Simulation summary

| Crystal | Space group | System | experiment | Method | Remark | Result |
|---|---|---|---|---|---|---|
| tetragonal diplatinum silicide | - | uniaxial strain ∥ [001]: +2% | - | MACE-MPA-0 (machine-learned potential) | doubtful | strain energy 1.860 meV/atom; tension-positive uniaxial stress 1.737 GPa |
| NaZrRhSn | F-43m | - | - | MACE-MPA-0 (machine-learned potential) | - | frequency of the highest optical mode at Γ in the computed cell 278.2 cm-1 |
| zincblende magnesium telluride | - | ε_biax = +1.6% in the (001) plane | - | PBEsol | - | strain energy 1.708 meV/atom; average in-plane normal stress (+ tensile, − compressive) 0.504 GPa |
| Sc₂RuCo | P4/mmm | - | - | SevenNet-0 (machine-learned potential) | - | lowest ω_opt(Γ) (< 0 if imaginary) 76.77 cm-1 |
| Zn4SSeTe2 | P-42m | - | - | PBEsol | - | lowest ω_opt(Γ) (< 0 if imaginary) 59.67 cm-1 |
| zinc cyanamide | I-42d | under an applied pressure of 4 GPa | ZnCN2 (I-42d) at ambient pressure: band gap 4.32 eV (indirect gap) | LDA | - | computed electronic band gap 3.7 eV |
| W3TiV2C6 | P3m1 | - | - | r2SCAN | - | electronic DOS in a window of about ±0.4 eV centered on the Fermi energy 0.474 states/eV per atom |
| BaPt₃Ag₂ | P6/mmm | - | - | MACE-MPA-0 (machine-learned potential) | - | lowest ω_opt(Γ) (< 0 if imaginary) 55.52 cm-1 |
| ordered Sc₀.₅In₀.₅WN₃ | Pm | ε_biax = -2% in the (100) plane | - | r2SCAN | without LO-TO splitting | highest optical phonon frequency at Γ 989 cm-1 |
| Rb3AgI2 | Immm | - | - | HSE06 | - | V/N 52 Å³/atom |
| RbVI₆ | C2/m | - | - | PBEsol | - | calculated density 4.708 g/cm³; mean distance to the closest neighbouring atom 2.810 Å; lattice parameter a 11.46 Å; unit-cell parameter c 9.424 Å; angle β between the conventional lattice vectors a and c 125.2 degrees; mean first-shell distance at the I site 2.672 Å |
| Li4HgP2 | R-3m | - | - | MS2 | - | computed electronic band gap 0.7 eV |